DFT results

| Formula | Symmetry | Theory | Volume [Å³/atom] | lab value |
|---|---|---|---|---|
| Co28Al | I-43m | r²SCAN | 10.9 | - |
| orthorhombic C3 Hf4 O1 | Cmmm | r²SCAN+rVV10 | 12.2 | - |
| tetragonal Ba1 Pd2 Sb2 | I4/mmm | r²SCAN | 25.0 | - |
| triclinic Mg16 S8 Se15 Te1 Zn8 | P1 | r²SCANh | 24.0 | - |
| monoclinic Ag3 Li1 Pd1 | C2/c | r²SCAN+rVV10 | 15.8 | - |
| trigonal Co1 Zr3 | P-3m1 | r²SCAN | 20.8 | Co1 Zr3 (Cmcm): volume = 19.83 Å³/atom (diffraction) |
| rhombohedral Cd1 Cs2 Pt2 | R-3m | r²SCAN+rVV10 | 41.8 | - |
| Mn5GeSi2 | Amm2 | r²SCAN | 13.1 | - |
| triclinic Cu1 La2 Na1 O16 W4 | P1 | HSE06 | 13.7 | - |
| trigonal Cu8 Mg3 Zr1 | P3m1 | r²SCAN | 14.2 | - |
| PdGe32Si31 | P-43m | r²SCAN | 21.3 | - |
| La3Ru8B6 | Fmmm | PBEsol | 13.7 | - |